Q: What does PET-OMAD-S (machine-learned potential) give for Ta2Mo2S5Se3 [Pm] (remark: doubtful: it includes the strain energy of another functional's geometry)?
A: The E_form is -0.95 eV atom⁻¹.

Task: estimate the DFT-PBE result for B2AlN3 [No. 119].
Answer: atomic volume 7.4 Å³ per atom

Task: estimate the DFT (LDA) result for a (100)-oriented PtPdF8 surface [No. 5] (13.5 Å thick film) (remark: doubtful: it includes the strain energy of another functional's geometry).
Answer: γ_surf 0.70 J/m²

When GaTe (monoclinic, C2/m) is measured, the density is 5.44 g/cm³.
Task: estimate the r2SCAN+D3(BJ) result for GaTe [No. 160].
Answer: unit cell dimension a 4.070 Å, c-axis length 25.39 Å, calculated density 5.398 g/cm^3, mean nearest-neighbour distance 2.545 Å and mean interlayer d-spacing 8.462 Å

In experiments on Co (Fm-3m), the mean surface energy is 1.95 J/m² (solid-vapour, near melting point).
Q: What does MEAM (force field) give for a (111)-oriented face-centered cubic Co surface (6.1 Å thick film)?
A: The γ_surf is 2.09 J/m².

Task: estimate the DFT-PBE result for a (110)-oriented TiHfCN surface [No. 123] (9.0 Å thick film).
Answer: work function φ 3.22 eV

Task: estimate the optB88-vdW result for an As_Pb center (next to 1 C) in a sheet of Pb3Si2C3 (dopant: As, 16.7%) (remark: doubtful).
Answer: work function φ 4.13 eV

Q: What does DFT-r2SCAN give for InGa5AsSb5 [No. 8]?
A: The E_mix (ref. Ga6AsSb5 and In6AsSb5, both Cm) is 9.819 meV atom⁻¹.

Task: estimate the DFT-PBE result for the (11-20) surface of GaAl2Sb3 [P3m1] (4.4 Å film).
Answer: IP 5.02 eV

Task: estimate the DFT-PBE result for a (11-20)-oriented CdHgSSe surface [No. 160] (6.4 Å thick film).
Answer: computed Eg 1.10 eV

Q: What does DFT (LDA) give for a Mo_Ta center in Li2TaNbO6 [No. 146] (1 in every 4 substituted) (remark: doubtful)?
A: The total magnetization of the cell is 0.319 Bohr magnetons and the maximum spin magnetic moment on a single atom is 0.205 Bohr magnetons.

Task: estimate the DFT-r2SCAN result for a thin film exposing the (100) face of Fe4Ni (~12 Å thick ({211} of the parent cubic lattice), outermost Fe replaced by Ru).
Answer: magnetization M 2.00 Bohr magnetons per atom

Q: What does PBE0 give for ordered Si0.875Ge0.125 [No. 215]?
A: The computed Eg is 1.67 eV.

Q: What does DFT-PBE give for a N_O center (site 4 of 4) in SrPbTi2O6 [No. 25] (dopant: N, 16.7%)?
A: The total magnetization of the cell is 1 Bohr magnetons and the maximum spin magnetic moment on a single atom is 0.553 Bohr magnetons.

Q: What does DFT-PBEsol give for Y3Sc2GaN6 [No. 156]?
A: The unit cell dimension a is 3.291 Å and the c-axis length is 15.86 Å.

Task: estimate the WC result for Ta substituting for Nb in NbW2Mo [Pmmm] (25% Ta).
Answer: density of states N(E) averaged over approximately EF ± 0.4 eV 0.451 states/eV per atom

Task: estimate the r2SCAN+rVV10+SOC result for a sheet of Bi2Sb2SeTe5 [Cm] (1 layer) (remark: doubtful: it includes the strain energy of another functional's geometry).
Answer: E_form -0.12 eV atom⁻¹

As measured, SrSnO3 (Pnma) has an ionisation energy of 7.923 eV (film, 11 nm, in situ UPS).
Task: estimate the PBEsol+D3(BJ) result for a (001)-oriented orthorhombic SrSnO3 surface [No. 62] (5.8 Å thick film).
Answer: IP 5.26 eV

Q: What does DFT-PBE give for BaGa2As2 [No. 14]?
A: The E_form is -0.66 eV atom⁻¹.

In the lab, Y2O3 (Ia-3) shows a volume of 14.91 Å³/atom (diffraction).
Q: What does DFT-PBE give for hexagonal Y2O3 [No. 164]?
A: The atomic volume is 13.7 Å³ per atom.

Task: estimate the DFT-PBEsol result for a V_Al[0] center (site 1 of 2) in ordered Al0.75In0.25 [No. 139] (36-atom cell, In-rich growth conditions).
Answer: energy of formation 0.39 eV

Q: What does WC give for InGa2Al3N6 [No. 8]?
A: The computed widest gap in the density of states around EF is 2.122 eV and the computed energy separation between the highest filled and lowest empty states is 2.122 eV.

Q: What does PBE+D3(BJ) give for a two-dimensional crystal of MoSTe [No. 160] (2L) (remark: doubtful)?
A: The IP is 5.84 eV.

Task: estimate the DFT-PBE result for MoSeTe [No. 164].
Answer: computed minimum direct band gap 1.192 eV

Task: estimate the DFT-PBEsol result for a (11-20)-oriented In2NP surface [No. 156] (3.8 Å thick film).
Answer: IP 5.38 eV

Q: What does DFT-PBEsol give for Cs2TeI6 [Fm-3m]?
A: The E_form is -1.04 eV atom⁻¹.

In experiments on Ga (orthorhombic, Cmce), the work function is 4.2 eV.
Task: estimate the DFT-PBEsol result for a (010)-oriented alpha-Ga surface (7.6 Å thick film).
Answer: work function φ 4.43 eV

Q: What does rSCAN give for a neutral Hf vacancy (site 1 of 2) in Hf2GeSiO8 [I-4m2] (36-atom cell, from the pure elements) (remark: doubtful: it includes the strain energy of another functional's geometry)?
A: The energy of formation is 19.86 eV.

Q: What does DFT-PBEsol give for Ag2O8IBr [No. 82]?
A: The unit cell dimension a is 5.214 Å and the c-axis length is 11.93 Å.

Task: estimate the DFT (LDA) result for an In_Sn center (next to 4 Ge) in Sn2SiGe3 [No. 156] (1 in every 8 substituted).
Answer: density of states N(E) averaged over approximately EF ± 0.4 eV 0.137 states/eV per atom

Q: What does DFT-PBEsol give for a V_B[0] center in CrB-type NiB (24-atom cell, B-rich growth conditions)?
A: The energy of formation is 0.26 eV.

Task: estimate the DFT-PBE result for a H_i[0] center in ScGaAl2N4 [No. 6] ((010) biaxial strain ε = +3% ({11-20} in hexagonal indices), 32-atom cell, elemental reference states) (remark: doubtful: it includes the strain energy of another functional's geometry).
Answer: energy of formation 1.87 eV